{"formula": "tetragonal SmIr2Ge2", "sg": "I4/mmm, no. 139", "xc": "MACE-MPA-0 (machine-learned potential)", "average volume per atom [Å3/atom]": 18.1}
{"formula": "CaCl2-type RuO2", "xc": "DFT (r2SCAN)", "average volume per atom [Å3/atom]": 10.4, "expt.": "RuO2 (P42/mnm): volume = 10.45 Å³/atom (diffraction)"}
{"formula": "orthorhombic LaYTe2N6", "sg": "Amm2, no. 38", "xc": "DFT (PBEsol)", "average volume per atom [Å3/atom]": 15.1}
{"formula": "tetragonal BSi2Sb", "sg": "I-42d, no. 122", "xc": "DFT (PBEsol)", "average volume per atom [Å3/atom]": 18.2}
{"formula": "V2IrC", "sg": "R3m", "xc": "DFT (r2SCAN)", "average volume per atom [Å3/atom]": 11.4}
{"formula": "trigonal Ta2Nb4C3", "sg": "P-3m1, no. 164", "xc": "PET-OMAD-S (machine-learned potential)", "average volume per atom [Å3/atom]": 13.8}
{"formula": "trigonal Ta2HfMoP4", "sg": "P3m1, no. 156", "xc": "PET-MAD-S 1.6 (machine-learned potential)", "average volume per atom [Å3/atom]": 15.9}
{"formula": "Cd3ZnS3Te", "sg": "P3m1", "case": "+3% biaxial strain in the (0001) plane", "xc": "DFT (r2SCAN)", "average volume per atom [Å3/atom]": 27.0}